First-principles data

bcc iron (Im-3m); PBEsol; volume 10.8 Å³/atom [experimental value: volume 11.78 Å³/atom (298 K, diffraction)]
bismuth selenoiodide (BiSeI) (Pnma); OFR2; lattice constant a 8.710 Å; lattice constant b 4.197 Å; lattice constant c 10.728 Å [experimental value: a = 8.707, b = 4.22, c = 10.584 Å (on the paper's own axes)]
antifluorite magnesium plumbide, at the r2SCAN geometry; G0W0@r2SCAN; theoretical band gap 0.42 eV
potassium chloride (KCl); optB86b-vdW; longitudinal speed of sound 4.07 km/s; transverse speed of sound 2.27 km/s; Debye temperature 230 K [experimental value: longitudinal speed of sound 3.92 km/s (298 K), transverse speed of sound 2.18 km/s (sylvite, isotropic polycrystal average), Debye temperature 227 K (from elastic constants)]
sodium metasilicate (Na<sub>2</sub>SiO<sub>3</sub>) (Cmc2<sub>1</sub>); r2SCANh; theoretical least direct gap 5.84 eV
GdPdBi (F-43m); rVV10 (remark: in its own antiferromagnetic order); magnetic moment 0.00 μB/atom
T′-Nd2CuO4 (I4/mmm); BLYP (remark: the same as without the splitting, since it is a metal in BLYP); highest phonon at Γ with LO-TO splitting 481 cm⁻¹
Nb3Br8 (R-3m); AM05 (remark: it relaxed far from the starting structure; without LO-TO splitting); highest zone-center phonon 309 cm-1 [experimental value: highest zone-centre phonon 310 cm⁻¹ (300 K, polarized Raman scattering)]
Ag2VI3O11 (Pbca); LDA; lattice constant a 6.935 Å; lattice constant b 33.260 Å; lattice constant c 7.634 Å
ScAlO3 perovskite (Pnma); PBEsol; volume 9.2 Å³/atom [experimental value: volume 9.30 Å³/atom (293 K, diffraction)]
c-boron phosphide; revPBE; theoretical band gap 1.28 eV [experimental value: band gap 2.0 eV (300 K)]
tarapacaite (potassium chromate); r²SCAN (remark: of the electrons alone, at long wavelengths); refractive index 1.64; birefringence 0.0182 [experimental value: refractive index 1.74 (orthorhombic, at 589 nm, 298 K, anisotropic crystal)]